Calculated properties

Sn2STe3 (Cm); rVV10; cell volume per atom 34.8 A^3/atom
CdCl2 (#156); LDA; cell volume per atom 23.3 A^3/atom [measured: CdCl2 (R-3m): volume 24.94 Å³/atom (diffraction)]
InAl2NP2 (#119); mBJ; effective mass of electrons 0.18 m_0
Cd3SSe2 (#9); M06-SX; calculated bandgap 1.76 eV